Computed values

MgCdZn4O6 (P3) was studied in r²SCAN, where its calculated band gap equals 1.36 eV.
Mg3LaZr2 (P4/mmm) was studied in SevenNet-l3i5 (machine-learned potential), where its volume equals 24.7 Å³ per atom.
FrKNaP (P-3m1) was studied in PET-MAD-S 1.6 (machine-learned potential) (remark: without LO-TO splitting), where its top optical phonon equals 198 cm⁻¹.
Hg3AsCl3 (Pm) was studied in PET-OMAD-S (machine-learned potential) (remark: without LO-TO splitting), where its top optical phonon equals 262 cm⁻¹.
Within HSE06, BaSr3SeTe3 (Amm2) (+2% biaxial strain parallel to (010), zero out-of-plane strain) (remark: doubtful) is found to have a mean electron mass of 0.37 electron masses.
Within N12-SX, Sc3AlIn2F14 (Imm2) is found to have an onset of strong absorption (10 per μm) of 5.592 eV, a reflectance at 589 nm of 6.217 %, a refractive index at 589 nm of 1.664, an extinction coefficient at 589 nm of 0.000, a refractive index at 193 nm of 2.170 and an extinction coefficient at 193 nm of 0.789.
Within LDA, cinnabar (HgS) (at 2 GPa) is found to have a volume of 19.7 Å³ per atom. As measured, HgS (P3221) at ambient pressure has a volume of 23.55 Å³/atom (diffraction).
SiO2 (Ama2) (at 12 GPa) was studied in mBJ, where its calculated band gap equals 9.13 eV. Experimentally, SiO2 (quartz, P3121) at ambient pressure has a band gap of 9.0 eV (approximate).